Simulation summary

In the lab, unstrained LiAlO2 (P41212) shows a volume of 10.52 Å³/atom (diffraction). rigid-ion Morse (force field) predicts that α-LiAlO2 in No. 166 (-3% strain applied along the [0001] axis) has a V/N of 8 Å³/atom.